DFT results

ordered In0.5AlGa0.5S3 (R3) (+3.6% biaxial (11-20) strain at constant perpendicular cell length) was studied in AM05, where its calculated band gap Eg equals 1.23 eV.
Bi1 Sb1 Te3 (C2/m) was studied in r²SCAN+D3(BJ), where its calculated band gap Eg equals 0.00 eV.
Within GGA-PBEsol, Fe1 Nb1 O2 Se2 (Cmmm) (remark: not the ground state) is found to have a calculated band gap Eg of 0.00 eV.
half-Heusler TiPtGe (F-43m) (under biaxial strain of +0.8% in the (001) plane) was studied in HSE06 hybrid DFT, where its calculated band gap Eg equals 1.58 eV.
Within PW91, PbCdSeTe (R3m) (-2.4% biaxial strain in the (10-10) plane) is found to have a calculated band gap Eg of 0.00 eV.
indium orthotantalate (Cmmm) (+2% biaxial (100) strain at constant perpendicular cell length) was studied in PBE0@PBE, where its calculated band gap Eg equals 4.92 eV.
Within r2SCAN meta-GGA, alpha-trisilicon tetranitride (under biaxial strain of -1% in the (0001) plane) is found to have a calculated band gap Eg of 5.46 eV. Experimentally, unstrained Si3N4 (P31c) has an optical gap of 5.6 eV (powder, diffuse reflectance edge).
Within GLLB-SC, Ba1 O6 Pb1 Ti2 (Fm-3m) (at a pressure of 16 GPa) is found to have a calculated band gap Eg of 3.35 eV.
Ge1 Hf1 O8 Si2 (Imm2) (under biaxial strain of +1% in the (001) plane) was studied in AM05, where its calculated band gap Eg equals 2.67 eV.
Al4 N1 P3 (P-43m) was studied in GW (G0W0 from PBEsol), where its calculated band gap Eg equals 1.35 eV.
Within r²SCANh, InAu7O4 (C2/m) is found to have a calculated band gap Eg of 1.11 eV.
K4CdAs2 (R-3m) was studied in HSE06@PBE, where its calculated band gap Eg equals 1.24 eV.
Within LDA (VWN), CdI2-type stannic selenide is found to have a calculated band gap Eg of 0.20 eV. In the lab, it shows a band gap of 1.02 eV.
Within GGA-PBEsol, As1 In3 P2 (Imm2) is found to have a calculated band gap Eg of 0.32 eV.
ilmenite-type zinc tin trioxide (R-3) was studied in HSE06@PBE, where its calculated band gap Eg equals 3.00 eV. In the lab, it shows a band gap of 3.7 eV (powder, optical absorption).
Al1 Au1 S1 Se1 (Pmn21) was studied in r2SCAN meta-GGA, where its calculated band gap Eg equals 0.00 eV.
ordered W0.5Mo0.5Si2 (P2) (under biaxial strain of +1% in the (100) plane) was studied in PBE0 (remark: doubtful: the step to a band edge, which was taken from another method's bands, may not hold here), where its calculated band gap Eg equals 1.04 eV.
Within HSE06 hybrid DFT, ordered YTa0.5Nb0.5O4 (P2) is found to have a calculated band gap Eg of 5.10 eV.
ordered Al0.75In0.25As (P-43m) was studied in HSE06 hybrid DFT, where its calculated band gap Eg equals 2.11 eV.
delafossite CuRhO2 was studied in GGA-PBE, where its calculated band gap Eg equals 0.68 eV. As measured, CuRhO2 (R-3m) has an optical gap of 1.9 eV (roughly, at an unstated temperature, by diffuse reflectance, on a powder).
I1 P1 W1 (P-6m2) was studied in SCAN, where its calculated band gap Eg equals 0.00 eV.
anti-Ruddlesden-Popper Ca4Sb2O was studied in HSE06@PBE, where its calculated band gap Eg equals 1.70 eV.
Cd4 Hg1 S6 Zn1 (Cm) (at a pressure of 2 GPa) was studied in HSE06@PBE, where its calculated band gap Eg equals 1.76 eV.
O6 Si2 Sn1 (C222) (under uniaxial strain of -1.2% in the [010] direction) was studied in HSE06@PBE, where its calculated band gap Eg equals 5.16 eV.